Calculated properties

According to DFT (LDA), Ge₂Sc₂Te₅ [P3̄m1] has a calculated smallest direct gap of 0.802 eV.
At the LAK level, SnGe (tin germanide) [P6₃mc] (remark: doubtful: the gap is so narrow that the bands may be crossed or inverted) shows a calculated smallest direct gap of 0.031 eV.
According to PBE+D3(BJ), InGaSe2 [R3m] has a hole mass (harmonic mean over directions) of 0.118 m_e, a shear modulus (Hill average) of 16.96 GPa, a Young's modulus (Hill average) of 42.57 GPa, an elastic constant C11 of 75.92 GPa and an elastic constant C12 of 21.80 GPa.
According to BLYP, RbLiBa2Cl6 [P4/mmm] (at 3 GPa) has a calculated band gap of 3.8 eV.
At the rev-vdW-DF2 level, TaNbTe₄ (tantalum niobium telluride) [P6̄m2] (biaxially strained by +2% in the (0001) plane) shows a density of states within about 0.2 eV of the Fermi level of 1.003 states/eV per atom and a mean in-plane stress, positive in tension of 2.282 GPa.
According to DFT-PBE, Cu4InGe [P-6m2] has a density of states within about 0.2 eV of the Fermi level of 0.310 states/eV per atom.
At the DFT-r2SCAN level, the Fe-Pd compound FePd [R3̄m] shows a magnetic moment of 1.7 μB per atom. In the lab, Fe0.5Pd0.5 (alloy, Fm-3m) shows a saturation moment per atom of 1.604 μB.
At the MACE-MPA-0 (machine-learned potential) level, S₅Se₃Zn₈ [P3m1] (remark: without LO-TO splitting) shows a highest zone-center phonon of 308 cm⁻¹.